{"compound": "CaWO3", "space_group": "Pm-3m, no. 221", "method": "PET-OMAD-S (machine-learned potential)", "bulk modulus K [GPa]": 208}
{"compound": "GeSi2", "space_group": "P-3m1, no. 164", "method": "rSCAN", "mean atomic volume [Å³ per atom]": 21.0}
{"compound": "BaH2", "space_group": "Pnma", "method": "r2SCAN meta-GGA", "relative energy E_rel (reference: P63/mmc structure) [meV/atom]": -20.45}
{"compound": "Ta3W2C5", "space_group": "Immm, no. 71", "system": "(001) plane strained biaxially by -0.5%", "method": "r2SCAN meta-GGA", "average DOS within approximately ±0.2 eV of the Fermi level [states/eV per atom]": 0.369}
{"compound": "Na4CrPtF12", "space_group": "R-3m", "method": "r2SCAN meta-GGA", "max. atomic spin moment m_s [Bohr magnetons]": 1.687}
{"compound": "WSe3", "space_group": "P4/mbm, no. 127", "system": "(001) plane strained biaxially by +0.75%", "method": "GFN1-xTB (tight binding)", "remark": "doubtful: it relaxed to a cell whose proportions differ from the given one's by over 8%", "calculated energy band gap [eV]": 0.55}
{"compound": "H2MnO2", "system": "sheet, ε_biax = +1% in plane", "method": "DFT (PBEsol)", "frequency of the lowest Γ-point optical mode (negative values denote imaginary frequencies) [cm⁻¹]": 202.1}
{"compound": "GeHf2N4", "space_group": "Pm, no. 6", "method": "DFT (PBE)", "remark": "doubtful: it includes the strain energy of another functional's geometry", "ΔH_f [eV/atom]": -0.88}
{"compound": "ZrPtSe4", "space_group": "P2/m, no. 10", "method": "r2SCAN+D3(BJ)", "shortest Se–neighbor distance in the first coordination shell [angstrom]": 2.541, "largest Se–ligand distance in the first coordination shell [angstrom]": 2.686}
{"compound": "TaNb5As2P4", "space_group": "Imm2, no. 44", "system": "(001) plane strained biaxially by -0.5%", "method": "DFT (PBE)", "calculated energy band gap [eV]": 0.00}
{"compound": "In3Ga2P5", "space_group": "I-4m2, no. 119", "system": "-1.2% strain applied along the [100] axis", "method": "DFT (PBE)", "directional harmonic mean hole mass ⟨1/m_h*⟩⁻¹ [mₑ]": 0.143, "E_strain [meV/atom]": 1.115, "tension-positive uniaxial stress [GPa]": -1.203}
{"compound": "Cu2AgIn", "space_group": "F-43m", "system": "on the lattice of Li2AgIn", "method": "DFT (PBEsol)", "average DOS within approximately ±0.2 eV of the Fermi level [states/eV per atom]": 0.288, "mean carrier speed at the Fermi energy [10⁵ m/s]": 12.32}
{"compound": "IrRuCo2", "space_group": "P4/mmm, no. 123", "method": "LDA (VWN)", "average DOS within approximately ±0.2 eV of the Fermi level [states/eV per atom]": 1.372, "mean carrier speed at the Fermi energy [10⁵ m/s]": 3.767, "spin polarization around the Fermi energy [%]": 0.69, "max. atomic spin moment m_s [Bohr magnetons]": 0.780}
{"compound": "CdCl2", "space_group": "Fm-3m", "method": "HSE06@PBE", "calculated energy band gap [eV]": 2.80, "experiment": "CdCl2 (phase not stated): band gap 6.7 eV (35 K, approximate, onset of interband transition above exciton peak, reflectance)"}
{"compound": "SnGeSi2O8", "space_group": "Immm", "method": "DFT (PBE)", "directional harmonic mean hole mass ⟨1/m_h*⟩⁻¹ [mₑ]": 1.411}
{"compound": "PtSe2", "system": "sheet, uniaxial ΔL/L_0 = +1.2% along the in-plane direction orthogonal to a shortest lattice vector", "method": "DFT (PBEsol)", "conduction band minimum below the vacuum level [eV]": 4.38}
{"compound": "ilmenite-type MgGeO3", "space_group": "R-3, no. 148", "system": "+1.5% strain along the [11-20] axis, no transverse cell relaxation", "method": "PET-MAD-S 1.6 (machine-learned potential)", "E_strain [meV/atom]": 2.492, "tension-positive uniaxial stress [GPa]": 5.423}
{"compound": "HfTi2NbO8", "space_group": "Imm2", "method": "DFT (PBEsol)", "average DOS within approximately ±0.4 eV of the Fermi level [states/eV per atom]": 0.471, "spin polarization around the Fermi energy [%]": 19.76, "max. atomic spin moment m_s [Bohr magnetons]": 0.216}
{"compound": "GeSb2Se2Te2", "system": "sheet", "method": "HSE06 hybrid DFT", "calculated energy band gap [eV]": 0.95}
{"compound": "Sn2SSe", "system": "sheet, using the Pb2SSe cell parameters", "method": "HSE03", "remark": "doubtful: the k-points may have missed a band edge, or a crossing of bands", "calculated smallest direct gap [eV]": 1.404}
{"compound": "Rb2PtCl4", "space_group": "P4/mmm", "method": "revPBE", "ΔH_f [eV/atom]": -1.35}
{"compound": "layered LiCoO2", "space_group": "R-3m, no. 166", "system": "(11-20) plane strained biaxially by -0.5%", "method": "PET-MAD-S 1.6 (machine-learned potential)", "frequency of the lowest Γ-point optical mode (negative values denote imaginary frequencies) [cm⁻¹]": 233.2}
{"compound": "Heusler MnRh2Ge", "method": "DFT (PBE)", "remark": "without LO-TO splitting", "maximum zone-center phonon frequency (no LO-TO splitting) [cm⁻¹]": 235}
{"compound": "β-Si3N4", "space_group": "P63/m", "system": "+3% uniaxial strain along [11-20]", "method": "GFN1-xTB (tight binding)", "mean atomic volume [Å³ per atom]": 11.5, "experiment": "unstrained Si3N4 (P63/m): volume 10.40 Å³/atom (295 K, diffraction)"}
{"compound": "zinc-blende GaN", "space_group": "F-43m, no. 216", "system": "under 8 GPa pressure", "method": "r2SCAN meta-GGA", "calculated smallest direct gap [eV]": 2.390, "experiment": "GaN (zincblende, F-43m) at ambient pressure: band gap 3.23 eV (298 K)"}
{"compound": "InS", "space_group": "C2/m, no. 12", "system": "(001) plane strained biaxially by -1%", "method": "r2SCAN+rVV10", "calculated smallest direct gap [eV]": 2.056, "experiment": "unstrained InS (Pnnm): smallest direct gap 2.45 eV (single crystal, 290 K, electroreflectance)"}
{"compound": "Pb3ZrTi2O9", "space_group": "Pmm2, no. 25", "system": "+3% (010) biaxial strain, out-of-plane dimension fixed", "method": "r2SCAN meta-GGA", "E_strain [meV/atom]": 14.64, "mean in-plane normal stress in the tension-positive convention [GPa]": 5.624}
{"compound": "TaZrTi2Si4", "space_group": "Pm, no. 6", "method": "DFT (PBEsol)", "calculated energy band gap [eV]": 0.00}
{"compound": "MnFe2Ni", "space_group": "C2/m, no. 12", "system": "+2% (001) biaxial strain, out-of-plane dimension fixed", "method": "DFT (PBEsol)", "remark": "doubtful", "average DOS within approximately ±0.2 eV of the Fermi level [states/eV per atom]": 1.472, "mean carrier speed at the Fermi energy [10⁵ m/s]": 2.388, "spin polarization around the Fermi energy [%]": -11.31, "max. atomic spin moment m_s [Bohr magnetons]": 1.774, "E_strain [meV/atom]": 9.175, "mean in-plane normal stress in the tension-positive convention [GPa]": 6.822}
{"compound": "cubic perovskite CaSnO3", "space_group": "Pm-3m, no. 221", "method": "DFT (PBE)", "bulk modulus K [GPa]": 148, "experiment": "CaSnO3 (Pnma): bulk modulus 162.6 GPa (single crystal, single-crystal X-ray diffraction under pressure)"}
{"compound": "In3GaN4", "space_group": "C2/m, no. 12", "system": "(001) plane strained biaxially by -1.6%", "method": "DFT (PBEsol)", "calculated smallest direct gap [eV]": 1.036}
{"compound": "zinc-blende ZnSe", "system": "+1% (001) biaxial strain, out-of-plane dimension fixed", "method": "GW (G₀W₀@PBEsol)", "calculated smallest direct gap [eV]": 1.935, "experiment": "unstrained ZnSe (F-43m): band gap 2.58 eV (298 K)"}